A (010)-oriented slab of YLuO4 (about 7 Å thick, orientation given in the ordered crystal's axes, with lanthanum in place of the outermost lutetium) was studied in HSE12, where its ionization energy equals 5.23 eV.
A substitutional As impurity at the Sb site in AlIn3P2Sb2 (No. 35) (1 of 8 replaced) was studied in DFT-LDA (remark: doubtful: it includes the strain energy of another functional's geometry), where its substitution energy equals -0.44 eV.
Within SG4, a substitutional Bi impurity at the Te site in Sn3S3Se2Te (No. 1) (1 of 4 replaced) (remark: doubtful: it includes the strain energy of another functional's geometry) is found to have a substitution energy of 0.39 eV.
A substitutional C impurity at the N site in Co3RhN (No. 221) (1 of 8 replaced) was studied in HSE06 hybrid DFT (remark: doubtful), where its net spin moment of the cell equals 55.68 μB.
Within r2SCAN meta-GGA, the (100) face of Nb2Ti4CN5 (No. 12) (9.1 Å slab) is found to have a mean distance to the nearest neighbour of 2.074 Å, a distance between the film's outermost nuclei of 7.593 Å and a shortest distance between two atoms of 1.996 Å.
Within HSE06 hybrid DFT, a substitutional P impurity at the N site (site 1 of 2) in calcium silicon nitride (No. 33) (1 of 16 replaced) (remark: doubtful: it includes the strain energy of another functional's geometry) is found to have a substitution energy of 2.29 eV.
The (11-20) face of lanthanum lutetium oxide (No. 156) (7.5 Å slab) was studied in DFT (PBEsol), where its surface energy equals 1.12 J/m2.
Ni2H (No. 164) was studied in r²SCAN+rVV10, where its density of states within about 0.4 eV of the Fermi level equals 1.037 states/eV per atom, its spin polarisation near the Fermi level equals -57.67 % and its largest spin moment on one atom equals 0.383 μB.
Within vdW-DF2, the (11-20) surface of IrO3 (R-3c) (4.8 Å film) (remark: doubtful: it includes the strain energy of another functional's geometry) is found to have a surface energy of 1.13 J/m2.
Within DFT (PBEsol), Zr6C3N2 (No. 12) is found to have an elastic Debye temperature of 641.4 K.
Within HSE06 hybrid DFT, Sc substituting for Nb (site 1 of 2) in BiNbO4 (P-1) (1 in 4) (remark: doubtful) is found to have a calculated widest gap near the Fermi level of 1.924 eV. In the lab, BiNbO4 (P-1) shows an optical gap of 3.36 eV (at an unstated temperature, by diffuse reflectance, on a polycrystal).
Within DFT-LDA, a substitutional Ir impurity at the Ti site in trititanium aluminide (No. 194) (1 of 18 replaced) (remark: doubtful: it includes the strain energy of another functional's geometry) is found to have a substitution energy of -1.00 eV.